First-principles data

| compound | space group | case | theory | remark | result | observed |
|---|---|---|---|---|---|---|
| BaAuP | I-4m2 | on the lattice of SrAuP | DFT-PBEsol | - | density of electronic states g(E) within roughly 0.2 eV on either side of the Fermi level 0.174 states/eV per atom; modulus of rigidity (Hill average) 41.18 GPa; E_Hill 108.8 GPa; c11 151.2 GPa; c12 78.78 GPa; c13 69.09 GPa | - |
| GeO8V3 | Immm | - | DFT-r2SCAN | - | unit-cell parameter a 5.928 Å; lattice constant b 6.259 Å; c 6.280 Å; mass density 5.037 g/cm³; average nearest-neighbor distance ⟨dNN⟩ 1.885 Å | - |
| Si2Sr3Zn4 | C2/m | (001) in-plane biaxial strain of +1.5% | DFT-PBEsol | - | mean atomic volume 23.9 Å^3/atom | - |
| Pt5S8Se2 | P-3m1 | under uniaxial strain of +2% in the [1-100] direction | r2SCAN+D3(BJ) | - | mean atomic volume 19.0 Å^3/atom | - |
| F6InTl | R-3 | - | DFT-PBEsol | - | c33 55.20 GPa; c44 31.95 GPa; transverse wave speed cT in a polycrystalline solid 1.663 km s⁻¹; elastic Debye temperature θD 219.1 K | - |
| BaBiNaS3 | P21/m | - | DFT-HSE06 | - | calculated VBM–CBM gap 2.02 eV | - |
| diindium pentatelluride | C2/m | - | BLYP | - | density of electronic states g(E) within roughly 0.2 eV on either side of the Fermi level 0.407 states/eV per atom | - |
| BaAl2TiO6 | R-3 | - | DFT-r2SCAN | - | calculated minimum direct band gap 3.808 eV | - |
| AuO3Pr | R-3c | - | SOGGA | doubtful: the cell isn't fully relaxed | total magnetic moment per atom 0.32 μB per atom | - |
| F8IO2Sb | P21/c | at a pressure of 6 GPa | HSE06+D3(BJ) | - | calculated minimum direct band gap 4.964 eV | - |
| Au6GaPd | I4/mmm | - | PET-OMat-S (machine-learned potential) | - | mean atomic volume 17.4 Å^3/atom | - |
| Al3O2Sc9 | P-3m1 | under uniaxial strain of -3.6% in the [11-20] direction | DFT-r2SCAN | doubtful: the average over energy may be far from the value at the Fermi level itself, and can even change the other way | density of electronic states g(E) within roughly 0.4 eV on either side of the Fermi level 0.832 states/eV per atom | - |
| Al4AsInPSb3 | Cm | - | DFT-PBEsol | doubtful | hole effective mass (harmonic mean over directions) 0.178 m0 | - |
| As3Ca3Mg6NSb2 | P31m | - | DFT-PBEsol | - | ΔEf -0.81 eV atom⁻¹ | - |
| PbS3Sn | Cmcm | - | DFT-r2SCAN | - | calculated VBM–CBM gap 1.17 eV | PbS3Sn (orthorhombic, Pnma): band gap = 1.05 eV |
| Al4SSe5 | C2/m | - | DFT-r2SCAN | - | mass density 4.303 g/cm³; average nearest-neighbor distance ⟨dNN⟩ 2.474 Å; unit-cell parameter a 15.66 Å; lattice constant b 3.637 Å; c 7.495 Å; conventional unit cell angle β 104.8 deg | - |
| InO3Sc | R3m | - | SevenNet-l3i5+D3(BJ) (machine-learned potential) | - | bulk modulus B0 151 GPa | - |
| Al3GaMn4Nb4Ru4 | P-43m | - | vdW-DF-cx | - | density of electronic states g(E) within roughly 0.4 eV on either side of the Fermi level 0.875 states/eV per atom; electron spin polarization in an energy window around EF -57.61 %; largest single-site spin moment (m_max) 0.925 Bohr magnetons | - |
| CaLa2ZrO6 | R3 | - | MACE-MPA-0+D3(BJ) (machine-learned potential) | - | ΔEf -3.58 eV atom⁻¹ | - |
| Ga2SSe | R3m | R3m-ordered, unlike-pair fraction 50% | HSE06+D3 | - | mean atomic volume 23.7 Å^3/atom | - |
| K4NbO12Ta3 | Im-3m | (111) in-plane biaxial strain of -2% | DFT-r2SCAN | - | strain energy 12.76 meV/atom; ⟨σ∥⟩ (tension positive) -7.875 GPa | - |
| B4CaNb | P6/mmm | - | DFT-r2SCAN | - | ΔEf -0.59 eV atom⁻¹ | - |
| wolframite-type ScTaO4 | P2/c | +2.4% uniaxial strain along [010], other dimensions held | TM | doubtful | CBM effective mass 2.54 m0 | - |
| Co4Ge2Nb3Si2 | Immm | - | MACE-MPA-0 (machine-learned potential) | - | mean atomic volume 13.6 Å^3/atom | - |
| Cu2ZnSnS4 | Pmn21 | +2.4% biaxial strain in the (010) plane | TASK | - | calculated VBM–CBM gap 0.79 eV | - |
| Co2Fe4MnNi | I4/mmm | - | DFT-r2SCAN | - | bulk modulus B0 181 GPa | - |
| Sc2TiO5 | Cmcm | - | DFT-HSE06 | - | calculated VBM–CBM gap 4.88 eV | - |
| GeHf2Si3 | Amm2 | - | DFT-r2SCAN | - | ΔEf -0.53 eV atom⁻¹ | - |
| Al3Ge2La2LuNi | Amm2 | under uniaxial strain of +3% in the [010] direction | DFT-r2SCAN | - | unit-cell parameter a 4.137 Å; lattice constant b 13.32 Å; c 6.924 Å; mass density 6.419 g/cm³; average nearest-neighbor distance ⟨dNN⟩ 2.723 Å; shortest Ni–X distance (X in the first shell) 2.595 Å | - |
| Ag2Mg2Sb4Sr3 | P-3m1 | at the lattice parameters of Sr3Mg2Ag2As4 | DFT-r2SCAN | - | average nearest-neighbor distance ⟨dNN⟩ 2.825 Å; average distance from the Sb site to the atoms in its nearest-neighbour shell 2.688 Å | - |
| AlCr | Fd-3m | (110) in-plane biaxial strain of -1.5% | HISS | - | calculated minimum direct band gap 2.100 eV; largest single-site spin moment (m_max) 3.260 Bohr magnetons | - |
| Bi | Pnma | at 6 GPa | DFT-PBEsol | - | mean atomic volume 28.0 Å^3/atom | Bi (R-3m) at ambient pressure: volume = 35.39 Å³/atom (diffraction) |